Simulation summary

r2SCAN+D3(BJ) predicts that Ca2V2O7 (C2/m) has a calculated electronic band gap of 3.62 eV. When Ca2V2O7 (P-1) is measured, the band gap is 2.67 eV (powder, UV-visible absorption edge).
PBEsol predicts that CsAsTe2 (R3m) has a bulk modulus B_0 of 31 GPa.
r2SCAN gives MnRuAl (P4/nmm) an average DOS within approximately ±0.2 eV of the Fermi level of 0.992 states/eV per atom, an arithmetic mean of the Voigt and Reuss shear moduli of 138.2 GPa, a VRH Young's modulus of 347.0 GPa, a single-crystal elastic constant C11 of 386.9 GPa, a single-crystal elastic constant C12 of 135.2 GPa and a single-crystal elastic constant C13 of 190.5 GPa.
optB86b-vdW gives ordered Ta3Te1.5S0.5 (Amm2) (under uniaxial strain of -3% in the [010] direction, other dimensions fixed) a calculated electronic band gap of 0.00 eV.
PBEsol gives rock-salt CdO (biaxially strained by -2.25% in the (110) plane, cell otherwise fixed) a lowest zone-center optical phonon frequency (negative if imaginary) of 274.7 cm⁻¹.
r2SCAN+D3(BJ) predicts that ScSiTe3 (P-31m) has a ΔH_f of -0.81 eV per atom.
PBEsol predicts that ZnS (P3m1) (+1% biaxial strain in the (11-20) plane) has an average volume per atom of 19.5 Å³/atom. In the lab, unstrained ZnS (8-layer polytype, P63mc) shows a volume of 19.71 Å³/atom (diffraction).
r2SCAN predicts that HfO2 (C2/m) (at the lattice parameters of TiO2) has an average nearest-neighbor distance of 1.899 Å and a first-shell ⟨d⟩ at the Hf site of 1.973 Å.
HSE06 predicts that HgPbSSe (P63mc) (remark: without LO-TO splitting) has a top zone-centre optical mode of 199 cm⁻¹.
M06-SX gives W2Mo2Te5Se3 (Pm) a calculated electronic band gap of 1.28 eV.
optB88-vdW predicts that Mn2CoSn (F-43m) (-1% (111) biaxial strain) has an average DOS within approximately ±0.2 eV of the Fermi level of 1.402 states/eV per atom and a ⟨v_F⟩ of 2.030 10⁵ m/s.
SG4 gives CaMg2CdO4 (Cmmm) an electron effective mass of 0.28 m_0.